DFT results

When InAs (F-43m) is measured, the shear modulus is 29.5 GPa (isotropic average of measured elastic constants), the Young's modulus is 76 GPa (polycrystal) and the Poisson's ratio is 0.3. According to DFT (PBEsol), InAs (Pa-3) has a Hill-averaged shear modulus G_H of 26.62 GPa, an aggregate Young's modulus Y (VRH) of 68.78 GPa, an elastic stiffness constant C11 of 89.05 GPa, an elastic stiffness constant C12 of 38.16 GPa, an elastic stiffness constant C44 of 27.43 GPa and a Hill-averaged Poisson ratio of 0.292.
According to MEAM (force field), Mn2Fe2Co3 (Cm) has a Hill-averaged shear modulus G_H of 61.45 GPa, an aggregate Young's modulus Y (VRH) of 164.8 GPa, a Hill-averaged Poisson ratio of 0.341, a v_L (polycrystal) of 5.589 km/s, a S-wave velocity of the polycrystalline material of 2.743 km/s and a Debye characteristic temperature from elastic data of 405.5 K.
At the PET-OMat-S (machine-learned potential) level, MoCu3S4 (P-43m) shows a Hill-averaged shear modulus G_H of 26.22 GPa, an aggregate Young's modulus Y (VRH) of 65.87 GPa, an elastic stiffness constant C11 of 95.68 GPa, an elastic stiffness constant C12 of 19.70 GPa, an elastic stiffness constant C44 of 20.38 GPa and a Hill-averaged Poisson ratio of 0.256.
According to DFT (r2SCAN), Ba2Li2HfS5 (C2/m) has a Hill-averaged shear modulus G_H of 27.63 GPa, an aggregate Young's modulus Y (VRH) of 69.02 GPa, a Hill-averaged Poisson ratio of 0.249, a v_L (polycrystal) of 4.306 km/s and a S-wave velocity of the polycrystalline material of 2.489 km/s.
According to PET-OMat-S (machine-learned potential), PdAuIn (Imma) has a Hill-averaged shear modulus G_H of 35.42 GPa, an aggregate Young's modulus Y (VRH) of 93.88 GPa, a Hill-averaged Poisson ratio of 0.325, a v_L (polycrystal) of 3.560 km/s, a S-wave velocity of the polycrystalline material of 1.812 km/s and a Debye characteristic temperature from elastic data of 217.6 K.
According to EAM (force field), Ta5Ag (C2/m) (remark: doubtful: it relaxed to a cell whose proportions differ from the given one's by over 8%) has a Hill-averaged shear modulus G_H of 61.55 GPa, an aggregate Young's modulus Y (VRH) of 164.2 GPa, a Hill-averaged Poisson ratio of 0.334, a v_L (polycrystal) of 3.997 km/s, a S-wave velocity of the polycrystalline material of 1.997 km/s and a Debye characteristic temperature from elastic data of 253.8 K.
According to PET-OMat-S (machine-learned potential), CaNb2In4 (I4/mmm) has a Hill-averaged shear modulus G_H of 43.11 GPa, an aggregate Young's modulus Y (VRH) of 109.0 GPa, an elastic stiffness constant C11 of 122.4 GPa, an elastic stiffness constant C12 of 69.37 GPa, an elastic stiffness constant C13 of 40.36 GPa and an elastic stiffness constant C33 of 148.2 GPa.
According to Stillinger-Weber (force field), Zn3Hg2S4Te (Imm2) has a Hill-averaged shear modulus G_H of 21.70 GPa, an aggregate Young's modulus Y (VRH) of 59.61 GPa, a Hill-averaged Poisson ratio of 0.374, a v_L (polycrystal) of 4.217 km/s, a S-wave velocity of the polycrystalline material of 1.894 km/s and a Debye characteristic temperature from elastic data of 222.3 K.